DFT results

CuMn2Se4 (space group I4_1/amd, #141), substitutional Co impurity at the Mn site (Co_Mn), site fraction 1/8 by r2SCAN -> average DOS within approximately ±0.4 eV of the Fermi level 0.371 states/eV per atom, spin polarization around the Fermi energy 83.57 %, net magnetic moment of the simulation cell (spin only) 24.05 Bohr magnetons, maximum atom-resolved spin moment 3.884 Bohr magnetons
Ge3TaTi4 (space group I4/mcm, #140), neutral Ti vacancy defect (Vac_Ti), 32-atom supercell by r2SCAN -> mean radial shift ⟨Δr⟩ of the defect's first neighbours (negative if inward) -0.004 Å, maximum host-atom displacement 0.116 Å
Hf2S6Ti, neutral S vacancy defect (Vac_S) in a sheet, 36-atom cell, μi = μi(pure element) by r²SCAN+D3(BJ) (remark: doubtful: it includes the strain energy of another functional's geometry) -> E_f 2.89 eV
MnRh6Ga (space group Pmmm) by LDA -> average DOS within approximately ±0.4 eV of the Fermi level 1.043 states/eV per atom, maximum atom-resolved spin moment 2.442 Bohr magnetons
Be2MgS5Zn2 (space group R3m, #160), substitutional Al impurity at the Zn site (Al_Zn) (site 2 of 2), site fraction 1/6 by r2SCAN -> energy of substitution 1.47 eV
Ba2GeO2Te2(110) (space group P2_1/m, #11), thickness t = 9.3 Å by HSE12s (remark: doubtful: it includes the strain energy of another functional's geometry) -> surface energy per unit area 0.42 J/m²
CaCuIn (space group P31m), neutral Cu vacancy (next to 3 Ca and 6 In), 27-atom cell by optB88-vdW -> average DOS within approximately ±0.4 eV of the Fermi level 0.574 states/eV per atom
Zn2Mo3O8 (space group P63mc), W substituting for Zn (4-fold site), 1 in 4 by r2SCAN (remark: doubtful: a label or description may not fit the structure that was computed) -> calculated energy gap between occupied and unoccupied states 0.000 eV
AgAsBaTe3(110) (space group P2_1/m, #11), thickness t = 7.8 Å by r2SCAN -> ionization potential 4.31 eV
BGa2N3 (space group Imm2, #44), neutral Ga antisite on the B site (Ga_B), 30-atom supercell by HSE06 -> calculated largest spacing between adjacent energy levels near the Fermi level 4.071 eV, calculated energy gap between occupied and unoccupied states 4.071 eV
AgBF5 (space group P4/n, #85), substitutional O impurity at the F site (O_F) (2-fold site), O doping level: 5% by HSE06 -> average DOS within approximately ±0.4 eV of the Fermi level 0.264 states/eV per atom
In4P3Sb (space group R3m), neutral P vacancy (site 3 of 3), 32-atom cell by r2SCAN (remark: doubtful) -> net magnetic moment of the simulation cell (spin only) 0.481 Bohr magnetons, maximum atom-resolved spin moment 0.075 Bohr magnetons
Au2Cu4Pt3(100) (space group C2/m, #12), thickness t = 8.0 Å by HSE06 (remark: doubtful: it includes the strain energy of another functional's geometry) -> surface energy per unit area 1.58 J/m²
Bi2O6SrZr (space group R3, #146) by TASK (remark: doubtful) -> hole effective mass mh* harmonically averaged over directions 3.901 m0
AlGa4N3P2(100) (space group C2, #5), thickness t = 11.5 Å by HISS -> ionization potential 6.03 eV
AsGa3In2Sb4 (space group Imm2, #44) by r²SCAN+SOC (remark: doubtful: it includes the strain energy of another functional's geometry) -> heat of formation -0.24 eV/atom
ordered PbSe0.25Te0.75 (space group Pm, #6), neutral Se vacancy defect (Vac_Se), 32-atom supercell by r2SCAN -> calculated largest spacing between adjacent energy levels near the Fermi level 0.454 eV, calculated energy gap between occupied and unoccupied states 0.454 eV
SrHN (space group Pnma), (010) surface, 3.9 Å film by PBEsol -> surface energy per unit area 0.58 J/m²
pyrochlore Ir2La2O7 by PBEsol -> average DOS within approximately ±0.4 eV of the Fermi level 0.402 states/eV per atom
Rh8Al (space group I4/mmm) by PET-OMAD-S (machine-learned potential) (remark: without LO-TO splitting) -> highest-frequency Γ mode without LO–TO splitting 299 1/cm
ordered CdSe0.25S0.75 (space group Amm2, #38) by PBEsol -> isotropic shear modulus μ (Hill approximation) 16.89 GPa, polycrystalline Young's modulus (Hill) 46.27 GPa, ν_VRH 0.369, longitudinal sound speed in the polycrystalline material 4.016 km s⁻¹, transverse wave speed cT in a polycrystalline solid 1.827 km s⁻¹, θD from the mean sound velocity 208.0 K
CuTaO3 (space group C2/m), V substituting for Ta (site 1 of 2), 12.5% V by HSE06 -> calculated largest spacing between adjacent energy levels near the Fermi level 1.941 eV, calculated energy gap between occupied and unoccupied states 1.941 eV; vs experiment: undoped CuTaO3 (R-3c): band gap = 2.23 eV (powder, diffuse reflectance)
Au2In3IrY3 (space group P-62m, #189) by PBEsol -> average DOS within approximately ±0.2 eV of the Fermi level 0.670 states/eV per atom, isotropic shear modulus μ (Hill approximation) 41.09 GPa, polycrystalline Young's modulus (Hill) 108.8 GPa, elastic tensor component C11 163.8 GPa, elastic tensor component C12 72.15 GPa, elastic tensor component C13 88.16 GPa
CoO2Se2Sr2Zn (space group Cm, #8), neutral Se vacancy defect (Vac_Se) (next to 3 Co), 32-atom supercell by r²SCAN0 (remark: doubtful: the cell, or its vacuum, may be too small for this result) -> calculated largest spacing between adjacent energy levels near the Fermi level 2.404 eV, calculated energy gap between occupied and unoccupied states 2.404 eV
bcc Cr, neutral interstitial O (O_i), 32-atom supercell by r2SCAN -> maximum host-atom displacement 0.221 Å
H4La2Po (space group R-3m, #166), substitutional Bi impurity at the Po site (Bi_Po), site fraction 1/4 by r2SCAN -> unit-cell edge length a 4.115 Å, c-axis length 24.70 Å, average distance from the impurity site to the 14 nearest atoms 3.437 Å, change in cell volume per atom -0.079 %
OPoSr2 (space group P4/nmm, #129), neutral Sr vacancy defect (Vac_Sr) (10-fold site), 32-atom cell, μi = μi(pure element) by optB86b-vdW (remark: doubtful: it includes the strain energy of another functional's geometry) -> E_f 5.59 eV
Pt2Si (space group I4/mmm), Rh substituting for Si, 1 in 8 by MACE-MPA-0 (machine-learned potential) (remark: doubtful) -> energy of substitution 3.70 eV
Hf2Ni4ZnIn, (10-10) film, about 7 Å thick by vdW-DF-cx -> average DOS within approximately ±0.2 eV of the Fermi level 0.596 states/eV per atom
P2Pd7Sn (space group Fmmm, #69), substitutional Zn impurity at the Pd site (Zn_Pd) (12-fold site), site fraction 1/21 by optPBE-vdW -> energy of substitution 0.95 eV
CdMg2S5Zn2 (space group I-4m2, #119) by HSE06 -> heat of formation -1.16 eV/atom
LaYAgCu (space group P4mm), (110) surface, 5.0 Å film by SevenNet-l3i5 (machine-learned potential) -> surface energy per unit area 0.52 J/m²